Calculated properties

Calculations on CsAgZnCl4 (P2_1/m, No. 11) with r2SCAN+rVV10 yield a closest Zn–Cl contact distance of 2.23 angstrom, a closest Ag–Cl contact distance of 2.56 angstrom and a closest Cs–Cl contact distance of 3.33 angstrom. Calculations on Sc2PtAs (Amm2, No. 38) with r²SCAN yield a calculated fundamental gap including spin–orbit effects of 0.00 eV. Calculations on Mg3Ni (Pnma, No. 62) with r²SCAN yield a number of 3d electrons per nickel atom in filled states of 9.2 and a normalized first moment of the occupied Ni 3d projected density of states about EF of -1.50 eV. With r²SCAN, we obtain for Sc2MgTi (P4/mmm, No. 123) a net spin moment of 0.0 μB per atom. Calculations on MnZrV2O6 (P1, No. 1) with r2SCAN+U yield an effective density of states in the valence band at 300 K of 3.1e+20 cm^-3, a splitting between the top valence band and the next same-spin band of 0.08 eV and an energy separation between the spin-up and spin-down valence-band maxima of 0.82 eV. In the lab, Fe2RuGe (alloy, disordered inverse Heusler (XA, Hg2CuTi type), F-43m) shows an ordered moment of 2.49 μB (for Fe, 300 K, neutron powder diffraction). Calculations on Fe2RuGe (Pmmm) with r²SCAN yield a maximum sphere-projected spin moment of 3.07 μ_B. With r²SCAN, we obtain for Hf4AuPN2 (P-6m2, No. 187) an EFG tensor eigenvalue Vzz for P of 0.74 ×10²¹ V/m², a P quadrupolar asymmetry parameter ηQ of 0.00, an EFG tensor eigenvalue Vzz for N of -0.44 ×10²¹ V/m², a N quadrupolar asymmetry parameter ηQ of 0.00, an abs(CQ) for N of 0.217 MHz and a highest ν_NQR(N) of 0.163 MHz. Calculations on Fe4Rh15Ir (P4/mmm, No. 123) with r²SCAN yield a calculated fundamental gap including spin–orbit effects of 0.00 eV. Calculations on Y2MgPd3 (P-3m1, No. 164) with r²SCAN yield a mean atoms-in-molecules (AIM) basin volume for Y of 14.9 Å³, a mean atoms-in-molecules (AIM) basin volume for Mg of 6.6 Å³ and a mean atoms-in-molecules (AIM) basin volume for Pd of 27.5 Å³. Calculations on ThPtIn (P-62m, No. 189) with r²SCAN yield an ε2 at 3 eV excluding the intraband (Drude) term of 12 and an ε2 at 5 eV excluding the intraband (Drude) term of 13. Calculations on MnTi2O5 (C2/c, No. 15) with r2SCAN+U yield a C46 of 10.8 GPa. With r²SCAN, we obtain for LaRh2Sn (Pmmn) an EFG tensor eigenvalue Vzz for La of -13.0 ×10²¹ V/m², a La quadrupolar asymmetry parameter ηQ of 0.33, an abs(CQ) for La of 65.0 MHz, a highest ν_NQR(La) of 13.8 MHz, an EFG tensor eigenvalue Vzz for Rh of 8.13 ×10²¹ V/m² and a Rh quadrupolar asymmetry parameter ηQ of 0.52. Calculations on Mg2FePd9 (P4/mmm) with r²SCAN yield a number of 3d electrons per iron atom in filled states of 6.3, a normalized first moment of the occupied Fe 3d projected density of states about EF of -3.97 eV, a number of 4d electrons per palladium atom in filled states of 9.4 and a normalized first moment of the occupied Pd 4d projected density of states about EF of -2.68 eV. With r2SCAN+rVV10, we obtain for PtRh3Te8 (C2/m, No. 12) a perceptual lightness L* of 80, a CIELAB a* of -1, a color parameter b* of -1 and a C*ab of 1. With r2SCAN+U, we obtain for Fr2AgPuBr6 (Fm-3m) a magnetic moment on the plutonium atom of 4.80 μ_B. Calculations on HoBe13 (Fm-3c, No. 226) with r²SCAN yield an average QTAIM charge of Ho of 1.51 e and an average QTAIM charge of Be of -0.12 e.